First-principles data

According to r2SCAN+SOC, CuHg2AlS4 (I-42m) has a calculated band gap Eg of 0.6 eV.
At the WC level, tetragonal Zr4Al intermetallic (I4/m) shows a DOS within ~0.2 eV of EF of 1.269 states/eV per atom.
According to PBEsol, orthorhombic TiV2Mn intermetallic (Immm) has a mean atomic volume of 13 Å³ per atom.
At the HSE12 level, K2WO4 (I-42m) shows an elastic tensor component C33 of 19.71 GPa, an elastic tensor component C44 of 4.06 GPa, a ν (Hill average) of 0.390, a longitudinal sound velocity vl (polycrystalline) of 2.866 km/s, a vt (polycrystal) of 1.217 km/s and a θD^el of 138.2 K.
According to DD-r2SCANH, trigonal CsYHgBr6 (cesium yttrium mercury bromide) (P312) (at 1 GPa) has a calculated minimum vertical band gap of 4.523 eV.
At the r²SCAN level, tetragonal Pb6CdSe7 (lead cadmium selenide) (I4/mmm) (remark: doubtful) shows a conduction-band effective mass of 0.21 m_0.
According to HSE06, Ta2Ni3Rh (R-3m) (remark: doubtful: the average over energy may be far from the value at the Fermi level itself, and can even change the other way) has a DOS within ~0.2 eV of EF of 0.910 states/eV per atom.
According to LDA, Ag3AuS2 (R32) has a calculated minimum vertical band gap of 1.383 eV.
At the B3PW91 level, rhombohedral MgCd4Se2Te3 (R3m) shows a calculated band gap Eg of 1.6 eV.
At the MACE-MPA-0 (machine-learned potential) level, monoclinic Na2S2O5 (P2_1/m) shows a maximum phonon frequency at Γ (simulation cell) of 1115 cm^-1.
At the r²SCAN level, trigonal Hf3C2O (P-3m1) shows a mass density of 12.87 g/cm^3, a mean NN distance of 2.257 Å, an a of 3.277 Å, a cell parameter along the c axis of 7.982 Å and an average O-site bond length (6 nearest neighbors) of 2.399 Å.
At the PBEsol on HSE06 bands+SOC level, c-BN (shear strain of +1.5% between the [110] and [001] directions) shows an isotropic average of the electron mobility at T = 300 K of 1229 cm²/(V s) and a p-type carrier mobility at 300 K (orientational average) of 412.4 cm²/(V s). Measurements on BN (cubic, F-43m) find a hole mobility of 500 cm²/(V s) (300 K, p-type, acceptor concentration 5e18 cm-3). Measurements on unstrained BN (cubic, F-43m) find an electron mobility of 200 cm²/(V s) (300 K).
At the r²SCAN level, tetragonal SrGaN (strontium gallium nitride) (P4/nmm) (uniaxial [100] strain of -3%, laterally clamped) (remark: without LO-TO splitting) shows a highest optical phonon frequency at Γ of 701 cm^-1.
At the PBEsol level, rhombohedral MgLa2TiO6 (magnesium lanthanum titanium oxide) (R-3) shows a mass density of 6.191 g/cm^3, a mean NN distance of 2.044 Å, an a of 5.569 Å, a cell parameter along the c axis of 13.36 Å and an average Mg-site bond length (6 nearest neighbors) of 2.046 Å.
According to HSE06, rhombohedral Ga4C3 (gallium carbide) (R-3m) (biaxially strained by -0.8% in the (0001) plane) has a mean atomic volume of 12 Å³ per atom.
At the MACE-MPA-0+D3(BJ) (machine-learned potential) level, trigonal KPtO6I (P312) shows a mean atomic volume of 16 Å³ per atom.
At the SevenNet-0 (machine-learned potential) level, cubic TaIr7 intermetallic (Fm-3m) shows a formation energy from the elements of -0.3 eV atom⁻¹.
According to PBEsol, trigonal Pt2CuAl3 intermetallic (P-3m1) has a mean atomic volume of 14 Å³ per atom.
At the LDA level, rhombohedral H3OI (R3m) (remark: doubtful: it relaxed to a cell whose proportions differ from the given one's by over 8%) shows a formation energy from the elements of -1.0 eV atom⁻¹.
At the LMBJ level, In3Ga2P2Sb3 (C2) (+0.8% biaxial strain in the (010) plane) shows a calculated minimum vertical band gap of 0.824 eV.
At the PBEsol level, Ca3CdO4 (Pmmm) (-0.5% biaxial strain in the (001) plane) shows a mean atomic volume of 13 Å³ per atom.
According to mTASK, triclinic Ca2Sb2O7 (P-1) has a calculated minimum vertical band gap of 4.308 eV.
At the HSE06 level, MgCaAuAg (F-43m) (remark: without LO-TO splitting) shows a highest optical phonon frequency at Γ of 219 cm^-1.
According to HSE03+SOC, hexagonal HfTiCSb (P-6m2) (with the lattice vectors of HfZrCSb) has a DOS within ~0.2 eV of EF of 0.548 states/eV per atom.
At the PET-OMAD-S (machine-learned potential) level, rhombohedral CsBe2BO3F2 (R32) shows a mean atomic volume of 14 Å³ per atom. In the lab, it shows a volume of 13.58 Å³/atom (293 K, diffraction).
At the PBEsol+DMFT level, orthorhombic TaVSi (tantalum vanadium silicide) (Imma) shows a largest long-lived d-shell local moment in the paramagnetic state of 0.200 Bohr magnetons, a maximum instantaneous local moment of a d shell of 1.831 Bohr magnetons and a quasiparticle mass enhancement of 1.155.
At the PBEsol level, rhombohedral KSbSe2 (R-3m) (remark: without LO-TO splitting) shows a highest optical phonon frequency at Γ of 182 cm^-1.
According to PBEsol, tetragonal CaMgGa3 intermetallic (I-4m2) (with the lattice vectors of CaZnGa3) has a frequency of the lowest Γ-point optical mode (negative values denote imaginary frequencies) of 91.78 cm^-1.
According to PBEsol, Ga6N2P3As (P3m1) (remark: without LO-TO splitting) has a highest optical phonon frequency at Γ of 604 cm^-1.
According to r²SCAN, Rb2HfF4Cl2 (C2/m) has a mass density of 4.094 g/cm^3, a mean NN distance of 2.300 Å, a lattice parameter b of 6.292 Å, a cell parameter along the c axis of 5.209 Å, an angle between the a and c axes of the conventional cell of 93.78 ° and an average Hf-site bond length (4 nearest neighbors) of 1.988 Å.
According to PBEsol, tetragonal Sr4SnTe5 (strontium tin telluride) (I4/mmm) (ε_[001] = -0.75%, uniaxial) has a strain energy of 0.568 meV per atom and a stress along the uniaxial loading direction (positive for tension) of -0.702 GPa.
According to PET-MAD-S 1.6 (machine-learned potential), trigonal Ga6PSb5 (P3m1) (remark: metallic, and in good metals electrons carry most of the heat; the lattice part leaves out scattering by electrons, so may be too high) has a frequency of the lowest Γ-point optical mode (negative values denote imaginary frequencies) of 31.30 cm^-1, an average lattice thermal conductivity at 300 K of 17.82 W/(m K), a phonon thermal conductivity κph in the plane normal to c at 300 K of 19.95 W/(m K), a c-axis κ_lat at 300 K of 13.57 W/(m K) and an average lattice thermal conductivity of the isotopically pure crystal at 300 K of 18.14 W/(m K).